r²SCAN run on tetragonal AlAg (space group P4/mmm, No. 123) finished: density of electronic states g(E) within roughly 0.4 eV on either side of the Fermi level = 0.336 states/eV per atom
PET-OMat-S (machine-learned potential) run on monoclinic Ni3Sn2Bi2 (space group C2/m, No. 12), (001) surface, 10.5 Å thick finished: E_surf = 0.5 J/m^2
optB86b-vdW run on orthorhombic GaAlNSb (space group P222_1, No. 17) finished: density of electronic states g(E) within roughly 0.4 eV on either side of the Fermi level = 0.403 states/eV per atom
LDA run on hexagonal PbTi3 (space group P6_3/mmc, No. 194), (0001) surface, 4.7 Å thick finished: mean nearest-neighbour distance = 2.703 Å, slab thickness between the outermost nuclei = 3.172 Å, shortest interatomic distance = 2.607 Å
LDA run on trigonal Ge2Sb2Se5 (space group P-3m1, No. 164), 2D slab, 2-layer finished: valence band maximum below the vacuum level = 5.2 eV
r2SCAN+D3(BJ)-ATM run on monoclinic Ta5Nb (space group P2/m, No. 10), (100) surface, 5.7 Å thick finished: electron work function = 3.6 eV
RPBE run on monoclinic ordered In0.2Ga0.8As (space group Cm, No. 8), gallium-site zinc (Zn_Ga) (site 3 of 4), substituted fraction x = 1/12 finished: calculated occupied-unoccupied gap = 0.000 eV
LDA run on monoclinic ordered W0.5Mo0.5STe (space group Cm, No. 8) finished: calculated electronic band gap = 0.4 eV
PBE+D3(BJ) run on 2H-SnS2 (space group P-3m1, No. 164), 2D slab, 2-layer finished: CBM depth below vacuum = 5.2 eV [experimental value: SnS2 (P-3m1): electron affinity = 4.24 eV]
PBE+D3(BJ) run on hexagonal ordered InSe0.5S0.5 (space group P-6m2, No. 187), selenium-site tellurium (Te_Se), substituted fraction x = 1/8 finished: length of lattice vector a = 3.960 Å, unit-cell parameter c = 16.60 Å, average bond length at the dopant site (3 nearest neighbors) = 2.791 Å, per-atom volume change ΔV/V_0 = 1.405 %
MACE-MPA-0 (machine-learned potential) run on HfTi4N5 (space group I4/m), neutral Ti vacancy, 30-atom cell, from the pure elements finished: formation energy = 3.0 eV
GGA-PBEsol run on cubic Li2ZnGe (space group F-43m, No. 216), (110) surface, 10.8 Å thick finished: electron work function = 3.4 eV
r²SCAN run on orthorhombic W2NbVO8 (space group Cmm2, No. 35) (remark: doubtful: it includes the strain energy of another functional's geometry) finished: heat of formation = -2.4 eV/atom
LDA run on orthorhombic ZrSnS4 (space group Imma, No. 74), (110) surface, 7.6 Å thick finished: valence band maximum below the vacuum level = 6.3 eV
GGA-PBEsol run on orthorhombic TiTaAl4 (space group Amm2, No. 38), (010) surface, 3.9 Å thick finished: mean nearest-neighbour distance = 2.729 Å, slab thickness between the outermost nuclei = 2.100 Å, shortest interatomic distance = 2.634 Å
optB88-vdW run on orthorhombic PdSi finished: heat of formation = -0.4 eV/atom [experimental value: formation enthalpy = -57.7 kJ/mol (298 K)]
vdW-DF2 run on rhombohedral Ti2CN (space group R-3m, No. 166), neutral titanium vacancy (V_Ti), pure-element reservoirs, 28-atom supercell (remark: doubtful: it includes the strain energy of another functional's geometry) finished: formation energy = 4.2 eV
PBE+D3(BJ) run on H16AsP3F4 (space group Cm) finished: m_e* = 0.62 m_e
GGA-PBE run on orthorhombic FeCo2Pt (space group Pmmm, No. 47), (110) surface, 6.3 Å thick finished: density of electronic states g(E) within roughly 0.2 eV on either side of the Fermi level = 1.071 states/eV per atom, degree of spin polarisation around E_F = -71.97 %, maximum site-projected spin moment = 2.770 μB
GGA-PBEsol run on monoclinic HfSn2GeO8 (space group P2/m, No. 10) finished: volume = 12 Å3/atom
GGA-PBE run on monoclinic ordered Hf0.5Zr0.5O2 (space group P2_1, No. 4), (100) surface, 15.3 Å thick finished: valence band maximum below the vacuum level = 7.2 eV
PET-MAD-S 1.6+D3(BJ) (machine-learned potential) run on Ba7SrZn4S12 (space group Pm) finished: volume = 26 Å3/atom
PBE+D3(BJ) run on orthorhombic Mo3ReS8 (space group Pmm2, No. 25), sulfur-site selenium (Se_S) (site 4 of 4), substituted fraction x = 1/16 finished: substitution energy E_sub = 0.5 eV
GGA-PBEsol run on TaC, (001) slab, thickness ≈ 11 Å finished: electron work function = 3.7 eV
r²SCAN run on orthorhombic Ti3SiO8 (space group Immm, No. 71) finished: average distance d_avg from Si to the 6 nearest atoms = 1.811 Å
GGA-PBEsol run on TiN, (001) surface, 6.4 Å thick finished: electron work function = 3.1 eV [experimental value: TiN (Fm-3m): work function = 4.7 eV]
GGA-PBE run on trigonal HfNb3Al2C2 (space group P3m1, No. 156), niobium-site scandium (Sc_Nb) (site 2 of 3), substituted fraction x = 1/12 finished: density of electronic states g(E) within roughly 0.4 eV on either side of the Fermi level = 0.340 states/eV per atom
SevenNet-0 (machine-learned potential) run on tetragonal ordered K0.5Rb0.5LaSn2O6 (space group I4/mmm, No. 139) (remark: doubtful: the cell and its end members may not have kept one structure) finished: mixing energy relative to RbLaSn2O6 and KLaSn2O6 in the P4/mmm structure = 0.037 meV atom⁻¹
PW91 run on D019 Ti3Sn (space group P6_3/mmc, No. 194), (0001) surface, 9.4 Å thick finished: density of electronic states g(E) within roughly 0.2 eV on either side of the Fermi level = 1.480 states/eV per atom
GGA-PBE run on tetragonal IrCoAl2 (space group P4/mmm, No. 123), aluminum-site gallium (Ga_Al), Ga doping level: 25% finished: degree of spin polarisation around E_F = 13.66 %, net magnetic moment of the simulation cell (spin only) = 0.470 μB, maximum site-projected spin moment = 0.301 μB
r2SCAN+D3(BJ)-ATM run on monoclinic GaB5As6 (space group Cm, No. 8) (remark: doubtful: it includes the strain energy of another functional's geometry) finished: heat of formation = 0.0 eV/atom
HSE03 run on quartz (SiO2) (space group P3_121, No. 152), (0001) surface, 7.4 Å thick finished: calculated minimum vertical band gap = 4.882 eV [experimental value: bulk SiO2 (P42/mnm): optical gap = 8.75 eV (single crystal, 290 K, optical absorption threshold)]